(100) beta-gallium oxide surface [C2/m], 17.9 Å film / PBE+D3 / electron affinity: 4.8 eV; vs experimental value: electron affinity 4 eV (single crystal, (100) face, photoemission spectroscopy)
InGaAlN3 [P21], (001) surface, 9.8 Å film / SCAN / electron affinity: 4.2 eV
rhombohedral hafnium nitride iodide [R-3m], nanosheet, 1 layer / PBE+D3(BJ) / electron affinity: 4.0 eV
BiSbSeTe2, nanosheet / r²SCAN+rVV10 / electron affinity: 4.4 eV